Measurements on unstrained CrSi (P213) find a volume of 12.33 Å³/atom (diffraction). Within BEEF-vdW, B20 CrSi (+3% (111) biaxial strain) is found to have a volume of 13 Å³ per atom. Nb7Ru [Im-3m] was studied in GFN1-xTB (tight binding), where its volume equals 18 Å³ per atom. Within PET-OMAD-S (machine-learned potential), Cu2HgGeS2Te2 [Fmm2] is found to have a volume of 24 Å³ per atom. Within DFT-PBEsol, InAl2As3 [Imm2] (uniaxial [001] strain of +1%) is found to have a volume of 25 Å³ per atom. Ta3Pd2PtIn3 [P-62m] was studied in r2SCAN+rVV10, where its volume equals 17 Å³ per atom. Within PET-OMat-S (machine-learned potential), Pt4GeTe5 [R-3m] (-1.2% (11-20) biaxial strain) is found to have a volume of 22 Å³ per atom. Within SG4, BaSrRhGe [R3m] (-1% (0001) biaxial strain) is found to have a volume of 33 Å³ per atom. Within DFT-r2SCAN, scheelite-type BaWO4 (initial structure: C2/c) (remark: doubtful: a label or description may not fit the structure that was computed) is found to have a volume of 17 Å³ per atom. Experiment gives AgGaTe2 (I-42d) a volume of 29.51 Å³/atom (diffraction). AgGaTe2 [I4/mcm] was studied in DFT-PBEsol, where its volume equals 25 Å³ per atom. SrGaTaS5 [C2/c] was studied in DFT-r2SCAN, where its volume equals 23 Å³ per atom. Within PET-MAD-S 1.6+D3(BJ) (machine-learned potential), Mg2STe [I-42d] is found to have a volume of 27 Å³ per atom. Within DFT-HSE06, Al2Se3S2 [Cm] (uniaxial [010] strain of +1%) is found to have a volume of 24 Å³ per atom. Measurements on Ba2CdS3 (Pnma) find a volume of 27.77 Å³/atom (diffraction). Within MACE-MPA-0 (machine-learned potential), Ba2CdS3 [Pnma] is found to have a volume of 29 Å³ per atom. As measured, unstrained CV2 (Pbcn) has a volume of 10.99 Å³/atom (diffraction). Within PET-OMAD-S (machine-learned potential), CV2 [P-3m1] (-1% (11-20) biaxial strain) is found to have a volume of 10 Å³ per atom. Within vdW-DF-C09, FeTi2Te4 [C2/m] is found to have a volume of 22 Å³ per atom. Within SevenNet-l3i5 (machine-learned potential), BaScCuSe3 [Cmcm] (uniaxial [100] strain of +3%) is found to have a volume of 25 Å³ per atom.